{"compound": "PbTe", "space_group": "P63/mmc", "system": "-0.8% uniaxial strain along [11-20]", "method": "r²SCAN", "calculated energy gap [eV]": 0.41, "experimental value": "unstrained PbTe (phase not stated): band gap 0.31 eV (300 K, at L point)"}
{"compound": "Rb2Ca2SbBi", "space_group": "P4mm, #99", "system": "+3% uniaxial strain along [100]", "method": "r²SCAN", "c-axis lattice parameter [Å]": 8.459, "theoretical density [g/cm^3]": 3.761, "mean distance to the closest neighbouring atom [Å]": 3.371, "minimum first-shell coordination distance d_min of Rb [Å]": 3.742, "distance from Rb to its farthest first-shell neighbor [Å]": 4.717, "mean ε_trans [%]": -0.585}
{"compound": "Nb3Ir5", "space_group": "Amm2, #38", "method": "LDA", "remark": "doubtful: it includes the strain energy of another functional's geometry", "formation energy from the elements [eV per atom]": -0.54}
{"compound": "YBi2O4Br", "space_group": "P4/mmm, #123", "method": "rMS-RPBEl", "formation energy from the elements [eV per atom]": -1.83}
{"compound": "Sr2ZnAsBi", "space_group": "P21/m, #11", "method": "BLYP", "calculated energy gap [eV]": 0.18}
{"compound": "Cs4BiAsSb4", "space_group": "Fmm2, #42", "method": "GGA-PBEsol", "θD from the mean sound velocity [K]": 80.48}
{"compound": "CuSnF6", "space_group": "P-1, #2", "system": "-1.5% uniaxial strain along [010]", "method": "CHGNet 0.3.0 (machine-learned potential)", "V/N [Å^3/atom]": 14.0, "experimental value": "unstrained CuSnF6 (P-1): volume 13.44 Å³/atom (diffraction)"}
{"compound": "MgCN2", "space_group": "P63/mmc, #194", "system": "-3.6% uniaxial strain along [1-100]", "method": "LDA", "calculated energy gap [eV]": 3.36}
{"compound": "K2CdZnF6", "space_group": "Fm-3m, #225", "method": "HLE17", "electron effective mass m* [m₀]": 0.54}
{"compound": "Nb4Rh4Ga2BiSb", "space_group": "I-4, #82", "method": "GGA-PBEsol", "remark": "without LO-TO splitting", "top zone-centre optical mode [cm^-1]": 251}
{"compound": "Ba4CaTe5", "space_group": "I4/mmm", "method": "r²SCAN", "lowest ω_opt(Γ) (< 0 if imaginary) [cm^-1]": 26.99, "mean high-frequency relative permittivity": 5.431, "orientationally averaged refractive index in the long-wavelength limit": 2.330}
{"compound": "CoNiTe2O2", "space_group": "P4mm", "system": "+2.4% biaxial strain in the (001) plane", "method": "TASK", "electronic density of states near the Fermi level (within about 0.2 eV) [states/eV per atom]": 0.473, "spin polarization near the Fermi level [%]": -5.13, "largest single-site spin moment (m_max) [μB]": 2.551}
{"compound": "MoTiAl2", "space_group": "P4/mmm, #123", "method": "PBEsol+DMFT", "highest long-lived on-site d-electron moment in the paramagnetic (PM) phase [μB]": 0.148, "largest instantaneous d-shell moment m_inst [μB]": 1.719, "quasiparticle mass enhancement": 1.137}
{"compound": "Ta2CoNi3", "space_group": "R-3m, #166", "method": "HSE", "lowest ω_opt(Γ) (< 0 if imaginary) [cm^-1]": 69.59}
{"compound": "scheelite LuNbO4", "system": "-0.5% biaxial strain in the (001) plane", "method": "r²SCAN", "lowest ω_opt(Γ) (< 0 if imaginary) [cm^-1]": 103.7, "mean high-frequency relative permittivity": 4.601, "orientationally averaged refractive index in the long-wavelength limit": 2.145, "ne − no": -0.073}
{"compound": "Mo3S2Te4", "space_group": "P3m1, #156", "method": "rVV10", "theoretical density [g/cm^3]": 6.736, "mean distance to the closest neighbouring atom [Å]": 2.635, "cell parameter a [Å]": 3.466, "c-axis lattice parameter [Å]": 20.43, "average first-shell bond length around the Mo site [Å]": 2.607}
{"compound": "Sr2AuAs", "space_group": "Fm-3m", "method": "r²SCAN", "lowest ω_opt(Γ) (< 0 if imaginary) [cm^-1]": 63.96, "lattice thermal conductivity at 300 K, averaged over x, y and z [W/(m K)]": 1.356, "average lattice thermal conductivity of the isotopically pure crystal at 300 K [W/(m K)]": 1.357}
{"compound": "MnFeZnAl3", "space_group": "I4/mmm, #139", "method": "PET-OMat-S (machine-learned potential)", "remark": "doubtful: it relaxed to a cell whose proportions differ from the given one's by over 8%", "V/N [Å^3/atom]": 13.2}
{"compound": "CaRhAl4Si2", "space_group": "P4/mmm", "method": "r²SCAN", "theoretical density [g/cm^3]": 3.589, "mean distance to the closest neighbouring atom [Å]": 2.543, "cell parameter a [Å]": 4.121, "c-axis lattice parameter [Å]": 8.369, "mean bond length between the Ca site and its 16 nearest neighbours [Å]": 3.300}
{"compound": "CdSnZn2Te4", "space_group": "I-4, #82", "system": "+1.5% uniaxial strain along [001], other dimensions held", "method": "GGA-PBEsol", "remark": "without LO-TO splitting", "top zone-centre optical mode [cm^-1]": 173}
{"compound": "BeZn4S4Te", "space_group": "R3m, #160", "method": "vdW-DF3-opt2", "V/N [Å^3/atom]": 20.2}
{"compound": "Co2AuSi2", "space_group": "P4/mbm, #127", "method": "GGA-PBEsol", "V/N [Å^3/atom]": 12.0}
{"compound": "In4AlN3Sb2", "space_group": "Cm, #8", "method": "HSE", "electronic density of states near the Fermi level (within about 0.4 eV) [states/eV per atom]": 0.170}
{"compound": "Ti3Mo", "space_group": "P4/nmm", "method": "MACE-MPA-0 (machine-learned potential)", "remark": "doubtful: the cell is unstable against strain in DFT", "bulk modulus B [GPa]": 93}